First-principles data

HSE06+D3 gives zincospiroffite (Zn2Te3O8) an E_f of -1.20 eV per atom. Experimentally, it has a formation enthalpy of -1722 kJ/mol (powder, 298.15 K, acid-solution calorimetry in 5 N HCl).

r2SCAN+D4 gives O5 P1 Rb1 Ti1 (space group Pna2_1, No. 33) a bulk modulus B of 92 GPa.

G₀W₀@HSE06 gives alpha-InCl (space group P213) (on the r2SCAN+rVV10 structure) a calculated direct band gap of 3.38 eV.

OFR2 gives As3 Rh1 (space group Im-3, No. 204) a volume per atom of 19.0 Å^3/atom. In experiments on it, the volume is 18.86 Å³/atom (diffraction).